{"formula": "Y5Fe2", "sg": "C2/c", "xc": "DFT (PBEsol)", "average volume per atom [Å³ per atom]": 23.6}
{"formula": "SrAl2Po4", "sg": "I422", "xc": "r²SCAN+rVV10", "average volume per atom [Å³ per atom]": 35.7}
{"formula": "MgLaPd4In2", "sg": "R-3m", "xc": "r2SCAN meta-GGA", "average volume per atom [Å³ per atom]": 19.6}
{"formula": "Cs3Rb2AuBi2", "sg": "R-3m", "xc": "HSE06 hybrid DFT", "average volume per atom [Å³ per atom]": 46.2}
{"formula": "PdNi4S8", "sg": "F-43m", "xc": "r²SCAN+rVV10", "average volume per atom [Å³ per atom]": 16.5}
{"formula": "Ga4Sb3As", "sg": "Cm", "xc": "r2SCAN meta-GGA", "average volume per atom [Å³ per atom]": 27.3}
{"formula": "Mn2HfWO8", "sg": "Cmmm", "xc": "PET-OMat-S (machine-learned potential)", "remark": "not the ground state", "average volume per atom [Å³ per atom]": 12.0}
{"formula": "Ag2SiAs2", "sg": "I-42d", "xc": "DFT (PBEsol)", "average volume per atom [Å³ per atom]": 20.0}
{"formula": "Ag2GaBS4", "sg": "I-4", "xc": "DFT (PBEsol)", "average volume per atom [Å³ per atom]": 18.3}
{"formula": "SrNi2Zn3", "sg": "Cmcm", "xc": "DFT (PBEsol)", "average volume per atom [Å³ per atom]": 16.6}
{"formula": "Rh3CoRu4", "sg": "P2/m", "xc": "DFT (PBEsol)", "average volume per atom [Å³ per atom]": 13.0}
{"formula": "Rb4Al3In3", "sg": "Imm2", "xc": "DFT (PBEsol)", "average volume per atom [Å³ per atom]": 34.2}
{"formula": "Cs2P3", "sg": "Fmmm", "lab value": "volume 35.29 Å³/atom (diffraction)", "xc": "DFT (PBEsol)", "average volume per atom [Å³ per atom]": 34.7}
{"formula": "La4SSe5", "sg": "Immm", "xc": "PET-OMat-S (machine-learned potential)", "average volume per atom [Å³ per atom]": 31.6}
{"formula": "Mg2InAsN4", "sg": "Pmn21", "xc": "PET-OMat-S (machine-learned potential)", "average volume per atom [Å³ per atom]": 13.2}
{"formula": "Cs2NaLiTeSe", "sg": "I212121", "xc": "DFT-LDA", "average volume per atom [Å³ per atom]": 31.9}
{"formula": "Hf10Zn4AlGa", "sg": "Cmmm", "xc": "HSE06 hybrid DFT", "average volume per atom [Å³ per atom]": 19.3}
{"formula": "thorutite (ThTi2O6)", "lab value": "volume 12.84 Å³/atom (diffraction)", "xc": "SevenNet-0 (machine-learned potential)", "average volume per atom [Å³ per atom]": 13.2}
{"formula": "YbPd5", "sg": "P6/mmm", "xc": "SevenNet-0 (machine-learned potential)", "average volume per atom [Å³ per atom]": 18.2}
{"formula": "MgMoN2", "sg": "P63/mmc", "lab value": "volume 9.68 Å³/atom (298 K, diffraction)", "xc": "r²SCAN+D3(BJ)", "average volume per atom [Å³ per atom]": 9.5}
{"formula": "Sr3Zn6Ga3Pb2Ge", "sg": "Fmm2", "xc": "r2SCAN meta-GGA", "average volume per atom [Å³ per atom]": 22.1}
{"formula": "BaAg2AlSe4", "sg": "I222", "xc": "PET-MAD-S 1.6 (machine-learned potential)", "remark": "doubtful", "average volume per atom [Å³ per atom]": 26.1}
{"formula": "VO", "sg": "R-3m", "lab value": "VO (Fm-3m): volume 8.57 Å³/atom (diffraction)", "xc": "DFT (PBEsol)", "average volume per atom [Å³ per atom]": 8.5}
{"formula": "CaMgCu", "sg": "P-62m", "xc": "DFT (PBEsol)", "average volume per atom [Å³ per atom]": 22.0}
{"formula": "Li3AcP2", "sg": "P-3m1", "xc": "PET-OMat-S (machine-learned potential)", "average volume per atom [Å³ per atom]": 19.0}
{"formula": "Mo3FeAl2C2", "sg": "Cm", "xc": "PET-OMat-S (machine-learned potential)", "average volume per atom [Å³ per atom]": 12.7}
{"formula": "Ta4AlSi", "sg": "I422", "xc": "MACE-MPA-0 (machine-learned potential)", "average volume per atom [Å³ per atom]": 16.8}
{"formula": "Mg2Cd3SeSTe3", "sg": "C2221", "xc": "r2SCAN meta-GGA", "average volume per atom [Å³ per atom]": 31.2}
{"formula": "Mg2CuAs2O8", "sg": "P-1", "xc": "SevenNet-l3i5 (machine-learned potential)", "average volume per atom [Å³ per atom]": 12.6}
{"formula": "V3Ir5", "sg": "Amm2", "xc": "r2SCAN meta-GGA", "average volume per atom [Å³ per atom]": 13.7}
{"formula": "SrZn3", "sg": "C2/m", "xc": "DFT (PBEsol)", "remark": "doubtful: it relaxed to a cell whose proportions differ from the given one's by over 8%", "average volume per atom [Å³ per atom]": 19.6}
{"formula": "Ni2AuIn", "sg": "P6mm", "xc": "r2SCAN meta-GGA", "average volume per atom [Å³ per atom]": 16.3}